Simulation summary

orthorhombic Al3PAs2 (Imm2), at 6 GPa by revPBE+D3(BJ) → volume per atom 20.0 Å3/atom
B2 TiRu (Pm-3m) by r²SCAN → volume per atom 14.5 Å3/atom [measured: volume = 14.47 Å³/atom (diffraction)]
monoclinic ZrWMo2N4 (P2/m), -1.5% uniaxial strain along [010] by PBEsol → volume per atom 10.3 Å3/atom
In8PAs7 (I-42m) by PBEsol → volume per atom 27.8 Å3/atom
gray tin (Sn) by RPBE → volume per atom 38.1 Å3/atom [measured: volume = 34.19 Å³/atom (diffraction)]
monoclinic In3As2Sb (Cm) by PET-OMAD-S (machine-learned potential) → volume per atom 30.3 Å3/atom
trigonal HfSiC2 (P3m1), -1% uniaxial strain along [0001] by MACE-MPA-0 (machine-learned potential) (remark: doubtful: it relaxed to a cell whose proportions differ from the given one's by over 8%) → volume per atom 13.0 Å3/atom
orthorhombic SnSi (I212121) by GFN1-xTB (tight binding) (remark: doubtful: it relaxed to a cell whose proportions differ from the given one's by over 8%) → volume per atom 25.2 Å3/atom
rhombohedral ScInN2 (R-3m) by PBE → volume per atom 12.2 Å3/atom
Nb (Im-3m) by PBE → volume per atom 18.1 Å3/atom [measured: volume = 18.56 Å³/atom (diffraction)]
tetragonal La2CH2 (I-4m2) by PBEsol → volume per atom 25.2 Å3/atom
tetragonal CuCo7 (P4/mmm) by PBEsol → volume per atom 10.6 Å3/atom
tetragonal CdZnO2 (P-4m2) by PBEsol → volume per atom 13.8 Å3/atom
monoclinic Cd3ZnTe2Se2 (Pm) by PBE+D4 → volume per atom 30.2 Å3/atom
rock-salt TaC (Fm-3m) by AM05 → volume per atom 10.9 Å3/atom [measured: volume = 11.04 Å³/atom (diffraction)]
rhombohedral CdGePAs (R3m) by PBEsol → volume per atom 24.1 Å3/atom
tetragonal Rb2PbSnBr6 (P4/mmm) by revPBE+D3(BJ) → volume per atom 40.6 Å3/atom
zinc-blende GaN (F-43m) by PBEsol → volume per atom 11.4 Å3/atom [measured: GaN (P63mc): volume = 11.52 Å³/atom (diffraction)]
orthorhombic CoPtNi2 (Pmmm) by SevenNet-0 (machine-learned potential) → volume per atom 12.1 Å3/atom
tetragonal Ba2PbTiO6 (P4mm) by optB88-vdW+U → volume per atom 14.9 Å3/atom
Cu4SnN4 (P-43m) by PBE → volume per atom 12.3 Å3/atom
cubic Y2Zr2O7 (Fd-3m) by PET-OMat-S+D3(BJ) (machine-learned potential) → volume per atom 13.1 Å3/atom
orthorhombic CuO2 (Cmcm), at 10 GPa by LDA → volume per atom 8.2 Å3/atom [measured: CuO2 (Fmmm) at ambient pressure: volume = 18.93 Å³/atom (diffraction)]
B2 CsCl, -0.75% biaxial strain in the (001) plane by PBEsol → volume per atom 33.4 Å3/atom [measured: unstrained CsCl (Pm-3m): volume = 34.84 Å³/atom (diffraction)]
trigonal SnPtS2Se2 (P3m1) by PBE+D3(BJ) → volume per atom 21.9 Å3/atom
orthorhombic VW (Cmmm), +2% biaxial strain in the (001) plane by PBE → volume per atom 15.0 Å3/atom
KNbH3 (Pm-3m), +1% biaxial strain in the (111) plane by PBEsol → volume per atom 12.2 Å3/atom
orthorhombic TiSO5 (Pnma), -2% uniaxial strain along [010] by PBEsol → volume per atom 13.6 Å3/atom [measured: unstrained TiSO5 (Pnma): volume = 12.95 Å³/atom (298 K, diffraction)]
SnS2 (Fd-3m) by LDA → volume per atom 22.3 Å3/atom
monoclinic Ga3AlO6 (Cm), -1.5% uniaxial strain along [001] by PBE → volume per atom 10.5 Å3/atom
orthorhombic CuGaSSe (Pmm2) by PBE → volume per atom 21.1 Å3/atom
tetragonal RuCoGaAl (P4mm) by PBE → volume per atom 12.8 Å3/atom